Computed values

optPBE-vdW predicts that HfSn2Se6 [C2/m] has a calculated direct band gap of 0.476 eV.
MACE-MPA-0 (machine-learned potential) predicts that BiC₂HgZr₄ [P6̄m2] has a K0 of 124 GPa.
rVV10 predicts that C2H6O6 [P21/c] (at 6 GPa) has a cell volume per atom of 7 Å^3/atom. When C2H6O6 (P21/c) at ambient pressure is measured, the volume is 8.73 Å³/atom (100 K, diffraction).
r2SCAN+D3(BJ) predicts that CO2 [R-3c] (at 1 GPa) (remark: without LO-TO splitting) has a top zone-centre optical mode of 2415 1/cm. As measured, CO2 (alpha-CO2 (cubic), Pa-3) has a highest zone-centre phonon of 2344 cm⁻¹ (film, 65 K, infrared transmission spectroscopy).
GLLB-SC gives GaHf₂O₆Rb [P4/mmm] a calculated direct band gap of 4.442 eV.
DFT-HSE06 gives α-B (+1.6% uniaxial strain along [11-20]) a calculated energy band gap of 2.1 eV. In the lab, unstrained B (phase not stated) shows a band gap of 1.44 eV (thermal gap from intrinsic conduction, resistance versus temperature).
PET-OMAD-S (machine-learned potential) gives PbS₂Sn [Amm2] (remark: doubtful: it includes the strain energy of another functional's geometry) a ΔHf of -0.5 eV per atom.
DFT-PBEsol gives cubic O₃SrTi [Pm3̄m] a cell volume per atom of 12 Å^3/atom. Experimentally, it has a volume of 11.85 Å³/atom (diffraction).
DFT-PBEsol gives VMoMnGe [F-43m] (remark: not the ground state) a ΔHf of -0.1 eV per atom.
DFT-PBEsol gives BeGa₂Te₄ [I4̄] (+1% biaxial strain in the (001) plane) an electron effective mass m* of 0.32 m0.
PBEsol+DMFT predicts that CoF₆Zr [I4/m] has a largest screened d-shell local moment in the paramagnetic phase of 2.939 Bohr magnetons and a max. d-shell μ_inst of 2.950 Bohr magnetons.
DFT-HSE06 predicts that Cu₂S₂SeSi [Imm2] has a calculated direct band gap of 1.369 eV.
DFT-PBEsol gives ZnCN2 [P63/mmc] a cell volume per atom of 11 Å^3/atom. When ZnCN2 (I-42d) is measured, the volume is 13.16 Å³/atom (293 K, diffraction).
PET-OMat-S (machine-learned potential) predicts that hexagonal B₂Ta has a cell volume per atom of 9 Å^3/atom. Experiment gives it a volume of 8.93 Å³/atom (diffraction).
DFT-HSE06 gives Al₂BaO₆Ti [R3] (R3 order with 67% unlike pairs) a cell volume per atom of 13 Å^3/atom.
DFT-r2SCAN predicts that Ba₂InPSb [P2₁/m] has a ΔHf of -1.0 eV per atom.